Computed values

At the DFT (r2SCAN) level, tetragonal MnFe$_2$Ni (P4/mmm) (+1.6% biaxial strain parallel to (001)) (remark: doubtful) shows an energy relative to the unstrained cell of 2.116 meV/atom and a mean in-plane stress, positive in tension of 1.742 GPa.
According to PET-OMat-S (machine-learned potential), CsSrBi (P4/nmm) has an elastic constant C44 of 4.14 GPa, a Poisson's ratio (Hill average) of 0.285, a longitudinal speed of sound in a polycrystal of 2.147 km/s, a transverse speed of sound in a polycrystal of 1.177 km/s and an elastic Debye temperature of 104.9 K.
According to PET-OMAD-S (machine-learned potential), trigonal CaNa$_2$Se$_2$ (P$\bar{3}$m1) has a lowest optical phonon at the zone centre (negative if imaginary) of 90.25 cm⁻¹.
According to DFT (r2SCAN), trigonal TiMoSiC$_3$ (P3m1) has a density of states within about 0.4 eV of the Fermi level of 0.208 states/eV per atom.
At the TASK level, monoclinic C$_{18}$H$_{16}$S$_2$ (P2$_1$/c) (at a pressure of 4.5 GPa) shows a theoretical band gap of 2.8 eV.
According to LAK, TiTaRe2Mo2 (Imm2) has a density of states within about 0.2 eV of the Fermi level of 0.993 states/eV per atom.
At the DFT-PBEsol level, tetragonal Sc$_4$SbS$_3$ (I4/mmm) shows a density of states within about 0.2 eV of the Fermi level of 0.478 states/eV per atom.
According to rVV10, monoclinic C$_5$H$_4$N$_2$O$_2$ (P2$_1$/m) (uniaxial [010] strain of -3%) has a volume of 9 Å³/atom. Experiment gives unstrained C5H4N2O2 (P21/m) a volume of 10.17 Å³/atom (293 K, diffraction).
At the HSE06+D3 level, GeS2 (P42/nmc) (at 4 GPa) shows a volume of 20 Å³/atom. In the lab, GeS2 (I-42d) at ambient pressure shows a volume of 22.88 Å³/atom (diffraction).
At the PET-MAD-S 1.6 (machine-learned potential) level, orthorhombic Na$_2$FeC$_5$N$_6$H$_4$O$_3$ (Pnnm) (-2% biaxial strain parallel to (001)) shows a volume of 13 Å³/atom. Experimentally, unstrained Na2FeC5N6H4O3 (Pnnm) has a volume of 13.72 Å³/atom (293 K, diffraction).
According to DFT-PBEsol, BaSc2B2O7 (Cmcm) has a hole mass (harmonic mean over directions) of 2.245 m_e.
At the PET-OMAD-S (machine-learned potential) level, Mg2Ag3Cd3 (P-6m2) shows a formation energy of -0.2 eV/atom.